- cubic nickel diarsenide: MACE-MPA-0 (machine-learned potential) lowest optical phonon frequency at Γ (imaginary shown as negative) 94.27 1/cm
- rock-salt silver(I) fluoride (Fm3̄m), -1.2% uniaxial strain along [001]: optB88-vdW V/N 15.5 A^3/atom [experiment: unstrained AgF (Fm-3m): volume 14.89 Å³/atom (diffraction)]
- RuFe₃Si₄ (R3): DFT (PBEsol) (remark: doubtful: the gap is so narrow that the bands may be crossed or inverted) calculated direct gap E_g,dir 0.162 eV
- Zr2N2O (I4/mmm): DFT (r2SCAN) Debye temperature from elastic wave velocities 400.3 K
- MnCoPt₃Ni₃ (P4mm): SevenNet-l3i5 (machine-learned potential) formation enthalpy -0.07 eV per atom
- SbIn2P3 (P-6m2): DFT (PBE) formation enthalpy 0.14 eV per atom
- half-Heusler NiMnSb (F-43m): DFT (PBEsol) lattice parameter along the a axis 5.819 Å, crystallographic density D_x 7.933 g/cm3, mean nearest-neighbour distance 2.520 Å [experiment: a = 5.929 Å (C1_b), density 7530 kg/m³ (C1_b half-Heusler)]
- RuCo (C2/m): DFT (PBE) electronic density of states near the Fermi level (within about 0.2 eV) 1.286 states/eV per atom, Fermi velocity averaged over the Fermi surface 3.093 10⁵ m/s, spin polarisation in the vicinity of the Fermi level 8.15 %, maximum atom-resolved spin moment 1.023 μ_B
- CoNi₇SiGe₇ (Cm), +2.25% biaxial strain in the (100) plane, other dimensions held: DFT (PBEsol) strain energy per atom 12.43 meV/atom, ⟨σ_∥⟩ (tension positive) 6.665 GPa
- ZrW2 (Fd-3m), +1.5% biaxial strain in the (001) plane: DFT (r2SCAN) V/N 18.6 A^3/atom [experiment: unstrained ZrW2 (Fd-3m): volume 18.36 Å³/atom (diffraction)]
- KTe₂O₆ (Fd3̄m): SevenNet-0 (machine-learned potential) formation enthalpy -1.20 eV per atom
- Cs2AgYCl6 (P4/mmm): DFT (PBE) conduction-band effective mass 0.77 m_0
- GeSi₃C₃Sn (Pmm2), +3% uniaxial strain along [100]: DFT (PBE) largest Si–ligand distance in the first coordination shell 1.951 Å, average transverse strain -0.676 %
- TaW3Ag (Cm), -2% uniaxial strain along [001]: DFT (r2SCAN) lattice parameter along the a axis 13.45 Å, unit-cell parameter b 4.604 Å, lattice parameter c 2.663 Å, crystallographic density D_x 17.06 g/cm3, mean nearest-neighbour distance 2.663 Å, shortest bond length from Ag to its first coordination sphere 2.663 Å
- Cd₄SeTe₃ (R3̄m): PET-OMAD-S (machine-learned potential) formation enthalpy -0.30 eV per atom
- ZnSiSb₂ (R3m): PBE+D3(BJ) electronic density of states near the Fermi level (within about 0.2 eV) 0.205 states/eV per atom, Fermi velocity averaged over the Fermi surface 4.803 10⁵ m/s
- SrHf₅ (P2/m), +2.25% uniaxial strain along [010]: DFT (r2SCAN) V/N 25.5 A^3/atom
- cubic boron antimonide: GW (G0W0@PBE) calculated E_gap 1.15 eV
- CuNi (R-3m), on the lattice of PdNi: DFT (PBEsol) (remark: doubtful) electronic density of states near the Fermi level (within about 0.2 eV) 1.049 states/eV per atom, spin polarisation in the vicinity of the Fermi level -32.36 %
- DyNbS₄ (I4̄m2), at 1 GPa: MACE-MPA-0 (machine-learned potential) V/N 25.3 A^3/atom
- AlB₅N₆ (Cm), +1.6% biaxial strain in the (001) plane: GFN1-xTB (tight binding) V/N 6.9 A^3/atom
- rock-salt potassium chloride, at 2 GPa: DFT (PBE) calculated E_gap 5.39 eV [experiment: KCl (NaCl type, Fm-3m) at ambient pressure: band gap 8.5 eV]
- body-centered cubic cobalt: CHGNet 0.3.0 (machine-learned potential) V/N 11.0 A^3/atom [experiment: Co (Fm-3m): volume 11.17 Å³/atom (diffraction)]
- hcp Cu (P63/mmc), -1% biaxial strain in the (0001) plane: DFT (PBE) electronic density of states near the Fermi level (within about 0.2 eV) 0.324 states/eV per atom, Fermi velocity averaged over the Fermi surface 10.06 10⁵ m/s, strain energy per atom 2.507 meV/atom, ⟨σ_∥⟩ (tension positive) -3.666 GPa